PBEsol gives tetragonal copper indium oxide CuInO2 in No. 99 a mean atomic volume of 12.1 Å3/atom. As measured, CuInO2 (R-3m) has a volume of 13.60 Å³/atom (diffraction).
PET-MAD-S 1.6+D3(BJ) (machine-learned potential) predicts that SbSBr in Pnma (+1.2% biaxial strain in the (100) plane) has a mean atomic volume of 27.2 Å3/atom. Experiment gives unstrained SbSBr (Pnma) a volume of 26.75 Å³/atom (diffraction).